First-principles data

We ran DFT (PBEsol) on a substitutional vanadium impurity at the Mn site in B2 MnPd (1 out of 16) (remark: not the ground state) and found that its largest on-site spin moment is 3.977 Bohr magnetons.
When Ca3NiMnO6 (R-3c) is measured, the ordered moment is 2.2 μB (for Mn, neutron powder diffraction). We ran mBEEF on Ca3NiMnO6 in R-3c (remark: not the ground state) and found that its largest on-site spin moment is 2.740 Bohr magnetons.
We ran HISS on a (100)-oriented YFeF6 surface in C2/m, #12 (5.2-Å-thick slab) (remark: doubtful: the result may have an error that comes from the set-up or the analysis) and found that its largest on-site spin moment is 4.199 Bohr magnetons.
When FrCoF3 in P63/mmc, #194 is calculated with r2SCAN meta-GGA, the largest on-site spin moment is 2.673 Bohr magnetons.